Simulation summary

DFT (PBEsol) gives CdZnSSe (space group R3m) (remark: without LO-TO splitting) a highest-frequency Γ mode without LO–TO splitting of 299 cm-1.
r²SCAN+SOC predicts that ErPO4 (space group I41/amd) has a maximum local spin moment of 2.850 μ_B and a largest orbital moment magnitude on any atom of 2.934 μ_B.
MACE-MPA-0 (machine-learned potential) predicts that the vanadium tin platinum telluride VSnPtTe6 (space group Cm) has a compression modulus of 37 GPa.
r²SCAN+D3(BJ) gives C10H15N3O8 (space group P1) a calculated VBM–CBM gap of 4.71 eV.
PET-OMat-S (machine-learned potential) predicts that the Mn-Fe compound MnFe7 (space group I4/mmm) has a formation energy of 0.03 eV atom⁻¹.
DFT (r2SCAN) predicts that D022 VAl3 (applied [100]–[001] shear of +3.6%) has a density of states within about 0.2 eV of the Fermi energy of 0.215 states/eV per atom, a mean Fermi velocity ⟨v_F⟩ of 2.031 10⁵ m/s, a strain-induced change in total energy of 6.782 meV atom⁻¹ and a shear stress of 4.192 GPa.
DFT (r2SCAN) gives the Ni-Ag-Cu compound NiAgCu6 (space group Pmm2) (biaxially strained by +2% in the (010) plane) a longest Ni–X distance (X = first-shell neighbor) of 2.666 Å and an ε_⊥ (normal to the (010) plane) of -1.468 %.
DFT (PBEsol) gives Co3NiGe4 (space group Pm) a formation energy of -0.32 eV atom⁻¹.
In the lab, InSe (P63/mmc) shows a band gap of 1.34 eV (12 K, photoluminescence). LDA (VWN) gives beta-InSe a calculated minimum direct band gap of 0.264 eV.
DFT (r2SCAN) gives the Zr-Ni-In compound Zr4NiIn (space group P4/mcc) (at a pressure of 6 GPa) a unit cell dimension a of 6.630 Å, a c-axis length of 5.419 Å, a volumetric mass density of 7.505 g/cc, a mean nearest-neighbour distance of 2.713 Å and a mean distance between the indium site and the 10 closest atoms of 2.928 Å.
GFN1-xTB (tight binding) predicts that Ga2Al4As5P (space group P3m1) has a V/N of 22.2 Å³ per atom.
PBEsol+D3 predicts that MgGa2SSe3 (space group P1) (+2% axial strain in the [001] direction) has a strain-induced change in total energy of 1.609 meV atom⁻¹ and a σ (uniaxial, tension positive) of 1.098 GPa.
RPA@r²SCAN predicts that the Mg-Ru-Cu-Zn compound MgRuCuZn (space group Pmmm) has a formation energy of -0.10 eV atom⁻¹.
hybrid DFT (HSE06) predicts that Fe5WSi4 (space group P4/mmm) has a compression modulus of 303 GPa.
DFT (r2SCAN) gives the scandium manganese gallium carbide Sc2Mn2Ga2C (space group C2/m) a density of states within about 0.2 eV of the Fermi energy of 0.490 states/eV per atom.
Experiment gives unstrained FePd3 (Pm-3m) a net moment of 1.1 μB/atom (reduced to 0 K, by magnetic induction measurements). DFT-LDA predicts that L12 FePd3 (uniaxial strain ∥ [110]: -2.4%, transverse dimensions constant) has a net magnetic moment μ of 1.05 μB/atom.
PET-MAD-S 1.6 (machine-learned potential) predicts that the calcium indium fluoride CaInF6 (space group Fm-3m) (remark: without LO-TO splitting) has a highest-frequency Γ mode without LO–TO splitting of 540 cm-1.
r²SCAN50 predicts that the cesium silver copper telluride Cs2AgCuTe2 (space group P-6m2) has a calculated VBM–CBM gap of 3.68 eV.
PBEsol+DMFT predicts that the calcium nickel nitride Ca2NiN2 (space group C2/m) (uniaxial strain ∥ [010]: +1%, transverse dimensions constant) has a maximum long-time d-shell magnetic moment in the paramagnetic phase of 0.053 μ_B and a largest instantaneous d-electron local moment of 1.044 μ_B.
DFT (r2SCAN) predicts that Ge6SSe2Te3 (space group C2/m) (at 1 GPa) has a longest Se–X distance (X = first-shell neighbor) of 2.844 Å and a volumetric strain of -1.711 %.
DFT (r2SCAN) predicts that the yttrium indium oxide Y9In3O2 (space group P-3m1) (applied [11-20]–[1-100] shear of +5.4%) has a density of states within about 0.4 eV of the Fermi energy of 0.790 states/eV per atom, a strain-induced change in total energy of 8.998 meV atom⁻¹ and a shear stress of 2.254 GPa.
DFT (r2SCAN) predicts that the Cr-Cu compound CrCu3 (space group I4/mmm) has a compression modulus of 139 GPa.
rVV10 predicts that ZrTiVTe6 (space group Cm) (remark: not the ground state) has a V/N of 29.4 Å³ per atom.
DFT (PBEsol) gives the V-Mn-Os compound V5MnOs4 (space group P4/mmm) (lattice fixed to that of V5MnFe4) a density of states within about 0.2 eV of the Fermi energy of 0.963 states/eV per atom.
mBEEF predicts that trirutile Ta2VO6 (remark: not the ground state) has a net magnetic moment μ of 0.33 μB/atom.
DFT (PBEsol) gives the Co-Cu compound CoCu (space group P3m1) a density of states within about 0.2 eV of the Fermi energy of 0.632 states/eV per atom, a mean Fermi velocity ⟨v_F⟩ of 4.131 10⁵ m/s, a spin polarisation of the electronic states near the Fermi level of -47.61 %, a maximum local spin moment of 1.561 μ_B, a MCA energy (positive for easy-axis anisotropy) of 0.073 meV atom⁻¹ and a magnetocrystalline anisotropy constant K (K > 0 for an easy axis) of 1.081 MJ/m³.
hybrid DFT (HSE06) predicts that the lead mercury telluride Pb4HgTe5 (space group C2/m) has a formation energy of -0.37 eV atom⁻¹.
In experiments on Ca3Ti2O7 (Cmc21), the formation enthalpy is -3950.5 kJ/mol (298 K). DFT (PBEsol) predicts that Ca3Ti2O7 (space group Imm2) has a formation energy of -3.20 eV atom⁻¹.
DFT (PBEsol) predicts that the cadmium gallium bismuth selenide CdGaBiSe (space group R3m) has a density of states within about 0.2 eV of the Fermi energy of 0.037 states/eV per atom, a G_Hill of 18.53 GPa, an E_VRH of 48.97 GPa, an elastic stiffness c11 of 75.06 GPa, an elastic stiffness c12 of 33.09 GPa and an elastic stiffness c13 of 27.51 GPa.
PET-OMat-S (machine-learned potential) gives Nb3GeN (space group Cmcm) a lowest ω_opt(Γ) (< 0 if imaginary) of 110.2 cm-1.
As measured, unstrained Nb3Si (A15, Pm-3n) has a band gap of 0 eV (a metal, no gap). DFT-LDA gives A15 Nb3Si (biaxially strained by -1.2% in the (111) plane) a calculated VBM–CBM gap of 0.00 eV.
hybrid DFT (HSE06) predicts that the cadmium aluminum indium oxide Cd2AlIn3O8 (space group R-3m) has a calculated VBM–CBM gap of 2.74 eV.